Computed values

Q: What does r2SCAN meta-GGA give for a (11-20)-oriented surface of Al1 Ga1 In1 P3 in P3m1 (5.9 Å film)?
A: The calculated minimum vertical band gap is 0.925 eV.

Task: estimate the HSE06+D3(BJ) result for a (100)-oriented surface of Al2 N5 Sc3 in C2/m (13.9 Å film).
Answer: calculated minimum vertical band gap 2.433 eV

Experimentally, bulk Sb2SeTe2 (alloy, R-3m) has a band gap of 0.42 eV (98 K, FTIR).
Task: estimate the RPBE+D3 result for the (010) surface of Sb2SeTe2 in Cm (4.2 Å film).
Answer: calculated minimum vertical band gap 1.623 eV

Task: estimate the HSE06@PBE result for Cd1 Hg1 S2 in P3m1.
Answer: calculated minimum vertical band gap 1.164 eV

Q: What does PBEsol+D3(BJ) give for Al1 In2 Sb3 in I-4m2?
A: The calculated minimum vertical band gap is 0.420 eV.

Experimentally, BN (hexagonal layered, P63/mmc) has a smallest direct gap of 6.36 eV (film, 300 K, photocurrent excitation spectroscopy).
Q: What does rVV10 give for a two-dimensional (2D) nanosheet of boron nitride (BN) in P-6m2 (1 layer)?
A: The calculated minimum vertical band gap is 4.683 eV.

Q: What does HSE06 hybrid DFT give for the (11-20) surface of Mg5S3Se2 in R3m (6.2 Å film)?
A: The calculated minimum vertical band gap is 3.845 eV.

Task: estimate the HSEsol result for Cd1 Mg1 O4 Zn2 in Amm2.
Answer: calculated minimum vertical band gap 2.135 eV

Q: What does HSE03 give for a two-dimensional (2D) nanosheet of S2 Se2 Sn1 Zr1 in Pm (1 layer)?
A: The calculated minimum vertical band gap is 0.947 eV.

Task: estimate the HSE06@PBE result for Ga1 In1 Se1 Te1 in Cm.
Answer: calculated minimum vertical band gap 0.907 eV

Q: What does DFT (PBEsol) give for a (100)-oriented surface of K1 La1 O6 Ti2 in I-42m (5.5 Å film)?
A: The calculated minimum vertical band gap is 3.179 eV.

Q: What does HSE06@PBE give for a sheet of In2SeS in P-3m1 (1 layer)?
A: The calculated minimum vertical band gap is 2.522 eV.

Q: What does HSE06@PBE give for a (010)-oriented surface of Cd2 Hg1 S1 Te2 in Imm2 (8.9 Å film)?
A: The calculated minimum vertical band gap is 1.437 eV.

Task: estimate the DFT-LDA result for a two-dimensional (2D) nanosheet of Bi1 Sb1 Te3 in C2/m (2 layers).
Answer: calculated minimum vertical band gap 0.536 eV

Q: What does TPSS give for Be1 Cd1 S1 Se1 in R3m?
A: The calculated minimum vertical band gap is 2.150 eV.

When bulk CaO (NaCl type, Fm-3m) is measured, the smallest direct gap is 6.88 eV (single crystal, 2 K, direct gap at X point).
Q: What does DFT (PBEsol) give for a (001)-oriented surface of quicklime (CaO) (7.2 Å film)?
A: The calculated minimum vertical band gap is 2.928 eV.